C6Cl4O2 (P21/c), at 1.5 GPa / SevenNet-l3i5+D3(BJ) (machine-learned potential) (remark: without LO-TO splitting) / top zone-centre optical mode 1715 1/cm [expt.: C6Cl4O2 (P21/c) at ambient pressure: highest zone-centre phonon 1690 cm⁻¹ (powder, FTIR absorption)]
TaCo3Al2 (P4/mmm) / MACE-MPA-0 (machine-learned potential) / lowest optical phonon frequency at Γ (imaginary shown as negative) 89.22 1/cm
BeAg2SiTe3S (P1) / rSCAN / orientationally averaged effective hole mass (harmonic average) 0.280 m_0
Sc3RuIr2Ga3 (P-62m), on the lattice of Sc3RuCo2Ga3 / PBEsol / average nearest-neighbor distance ⟨d_NN⟩ 2.594 angstrom / avg. NN distance at the Ir site (9 neighbors) 2.660 angstrom
NaHSe (sodium hydrogen selenide) (P21/m) / PBE0 / calculated band gap 4.2 eV
RuAsSe (P21) / HSE06 (remark: doubtful: it includes the strain energy of another functional's geometry) / formation enthalpy -0.6 eV atom⁻¹
Ca3Ti2O7 (Cmc21), at 20 GPa / HSE06 / calculated min. direct gap 4.256 eV [expt.: Ca3Ti2O7 (Cmc21) at ambient pressure: band gap 3.94 eV (single crystal, 300 K, optical absorption)]
In2HfSiO7 (Cm), +1.6% uniaxial strain along [001] / GW (G₀W₀@HSE06) / calculated min. direct gap 5.223 eV